First-principles data

r2SCAN gives Nb₂VCrAs₄ (space group P2/m, #10) (remark: the magnetic order is undecided) a largest site-resolved magnetic moment of 2.94 Bohr magnetons, a saturation magnetic polarisation J_s of 0.09 T, a magnitude of the spin polarization at the Fermi level of 0.00 % and a ferromagnetic stabilization energy relative to the lowest competing magnetic order of -50 meV per magnetic atom.

r2SCAN+rVV10 gives zinc-blende MnSe a largest site-resolved magnetic moment of 4.22 Bohr magnetons, a saturation magnetic polarisation J_s of 0.00 T and a ferromagnetic stabilization energy relative to the lowest competing magnetic order of -148.8 meV per magnetic atom.

r2SCAN+U predicts that NaCoF3 (space group Cmcm) has a largest site-resolved magnetic moment of 2.63 Bohr magnetons, a saturation magnetic polarisation J_s of 0.00 T and a ferromagnetic stabilization energy relative to the lowest competing magnetic order of -9 meV per magnetic atom. Experimentally, NaCoF3 (Pnma) has an ordered moment of 3.4 μB (for Co, 4.2 K).

r2SCAN+U gives Mn₃WO₆ (space group Pa3̄, #205) a largest site-resolved magnetic moment of 4.06 Bohr magnetons, a saturation magnetic polarisation J_s of 0.00 T and a ferromagnetic stabilization energy relative to the lowest competing magnetic order of -47 meV per magnetic atom. In the lab, Mn3WO6 (Ni3TeO6-type, R3) shows an ordered moment of 4.4 μB (for Mn, 5 K, neutron powder diffraction).

r2SCAN+U predicts that Ti₃SiO₆ (space group P2₁/m, #11) has a largest site-resolved magnetic moment of 0.88 Bohr magnetons and a saturation magnetic polarisation J_s of 0.00 T.

r2SCAN predicts that Mg2MnAl2 (space group I4/mmm) has a largest site-resolved magnetic moment of 3.30 Bohr magnetons, a saturation magnetic polarisation J_s of 0.45 T, a magnitude of the spin polarization at the Fermi level of 10 % and a ferromagnetic stabilization energy relative to the lowest competing magnetic order of 27 meV per magnetic atom.

r2SCAN+rVV10 gives CuPtMo₂S₆ (space group C2/m, #12) (remark: the magnetic order is undecided) a largest site-resolved magnetic moment of 0.34 Bohr magnetons, a saturation magnetic polarisation J_s of 0.00 T, a magnitude of the spin polarization at the Fermi level of 0.00 % and a ferromagnetic stabilization energy relative to the lowest competing magnetic order of -3 meV per magnetic atom.

r2SCAN+U gives NaMnVF₇ (space group Cc, #9) (remark: the magnetic order is undecided) a largest site-resolved magnetic moment of 4.15 Bohr magnetons, a saturation magnetic polarisation J_s of 0.00 T and a ferromagnetic stabilization energy relative to the lowest competing magnetic order of -4.5 meV per magnetic atom.